Simulation summary

Within SevenNet-l3i5+D3(BJ) (machine-learned potential), orthorhombic Na2AgF3 (space group Immm, #71) is found to have a shear modulus (Hill average) of 19.41 GPa, a Young's modulus (Hill average) of 51.89 GPa, a Poisson's ratio (Hill average) of 0.337, a longitudinal speed of sound in a polycrystal of 4.274 km/s, a transverse speed of sound in a polycrystal of 2.120 km/s and an elastic Debye temperature of 297.4 K.
Within MACE-MPA-0 (machine-learned potential), cubic NaBaScWO6 (space group F-43m, #216) is found to have a shear modulus (Hill average) of 76.04 GPa, a Young's modulus (Hill average) of 193.1 GPa, an elastic constant C11 of 252.6 GPa, an elastic constant C12 of 83.09 GPa, an elastic constant C44 of 70.71 GPa and a Poisson's ratio (Hill average) of 0.270.
Within DFT-PBEsol, orthorhombic Ta2O5 (space group Cmmm, #65) (under 3 GPa) is found to have a shear modulus (Hill average) of 70.60 GPa, a Young's modulus (Hill average) of 193.1 GPa, a Poisson's ratio (Hill average) of 0.368, a longitudinal speed of sound in a polycrystal of 6.629 km/s and a transverse speed of sound in a polycrystal of 3.032 km/s. Experimentally, Ta2O5 (amorphous) has a Young's modulus of 140 GPa (film). Experimentally, Ta2O5 (phase not stated) has a shear modulus of 58 GPa (effective C44 of textured sputtered film, surface acoustic waves), a Poisson's ratio of 0.23 (deposited film), a longitudinal speed of sound of 4.8 km/s (textured sputtered film, surface acoustic waves) and a transverse speed of sound of 2.6 km/s (textured polycrystalline sputtered film).
Within DFT (LDA), rhombohedral InGeTe3 (space group R-3, #148) is found to have a shear modulus (Hill average) of 15.60 GPa, a Young's modulus (Hill average) of 39.78 GPa, an elastic constant C11 of 77.99 GPa, an elastic constant C12 of 26.64 GPa, an elastic constant C13 of 13.71 GPa and an elastic constant C33 of 31.66 GPa.
Within PET-OMAD-S (machine-learned potential), tetragonal CuInSe2 (space group P-4m2, #115) is found to have a shear modulus (Hill average) of 20.51 GPa, a Young's modulus (Hill average) of 55.28 GPa, an energy relative to the I-42d structure of 0.9 meV/atom, a Poisson's ratio (Hill average) of 0.347, a longitudinal speed of sound in a polycrystal of 3.890 km/s and a transverse speed of sound in a polycrystal of 1.882 km/s. Measurements on CuInSe2 (I-42d) find a shear modulus of 21.81 GPa (polycrystal, 295 K, from pulse-echo speeds of sound) and a Poisson's ratio of 0.35 (polycrystal, 295 K, from pulse-echo speeds of sound). Measurements on CuInSe2 (chalcopyrite, I-42d) find a Young's modulus of 68.8 GPa (ultrasound). Measurements on CuInSe2 (diamond-like, I-42d) find a longitudinal speed of sound of 3.77 km/s (literature experiment) and a transverse speed of sound of 2.1 km/s (literature experiment).
orthorhombic Li2PbS3 (space group Imm2, #44) was studied in PET-MAD-S 1.6 (machine-learned potential), where its shear modulus (Hill average) equals 15.25 GPa, its Young's modulus (Hill average) equals 39.44 GPa, its Poisson's ratio (Hill average) equals 0.293, its longitudinal speed of sound in a polycrystal equals 3.708 km/s, its transverse speed of sound in a polycrystal equals 2.007 km/s and its elastic Debye temperature equals 233.8 K.
Within PET-OMAD-S (machine-learned potential), hexagonal ordered KSe0.5S0.5 (space group P63mc, #186) is found to have a shear modulus (Hill average) of 9.42 GPa, a Young's modulus (Hill average) of 23.82 GPa, a highest zone-centre vibration of the computed cell of 349.9 cm⁻¹, an energy of mixing from KS and KSe in the P63/mmc structure of 10.35 meV/atom, a Poisson's ratio (Hill average) of 0.264 and a longitudinal speed of sound in a polycrystal of 3.402 km/s.
Within SevenNet-l3i5 (machine-learned potential), orthorhombic NbTiMo4 (space group Cmmm, #65) is found to have a shear modulus (Hill average) of 41.96 GPa, a Young's modulus (Hill average) of 118.0 GPa, a Poisson's ratio (Hill average) of 0.407, a longitudinal speed of sound in a polycrystal of 5.474 km/s, a transverse speed of sound in a polycrystal of 2.172 km/s and an elastic Debye temperature of 288.9 K.
Within MACE-MPA-0+D3(BJ) (machine-learned potential), monoclinic BaSrTeBr2 (space group P2/m, #10) is found to have a shear modulus (Hill average) of 7.13 GPa, a Young's modulus (Hill average) of 18.68 GPa, a highest zone-centre vibration of the computed cell of 139.3 cm⁻¹, an energy of mixing from Sr2TeBr2 and Ba2TeBr2 in the R-3m structure of 4.678 meV/atom and a Poisson's ratio (Hill average) of 0.310.
Within SOGGA, tetragonal AuCuGa2Se4 (space group I-42m, #121) is found to have a shear modulus (Hill average) of 21.63 GPa, a Young's modulus (Hill average) of 58.92 GPa, an elastic constant C11 of 89.03 GPa, an elastic constant C12 of 60.48 GPa, an elastic constant C13 of 62.13 GPa and an elastic constant C33 of 91.26 GPa.
PdAuIn (space group Imma) was studied in PET-OMat-S (machine-learned potential), where its shear modulus (Hill average) equals 35.57 GPa, its Young's modulus (Hill average) equals 94.24 GPa, its Poisson's ratio (Hill average) equals 0.325, its longitudinal speed of sound in a polycrystal equals 3.563 km/s, its transverse speed of sound in a polycrystal equals 1.816 km/s and its elastic Debye temperature equals 218.0 K.
Within SevenNet-l3i5 (machine-learned potential), trigonal Ta4CuAl3 (space group P3m1, #156) is found to have a shear modulus (Hill average) of 14.19 GPa, a Young's modulus (Hill average) of 41.15 GPa, an elastic constant C11 of 142.6 GPa, an elastic constant C12 of 137.6 GPa, an elastic constant C13 of 112.5 GPa and an elastic constant C33 of 230.4 GPa.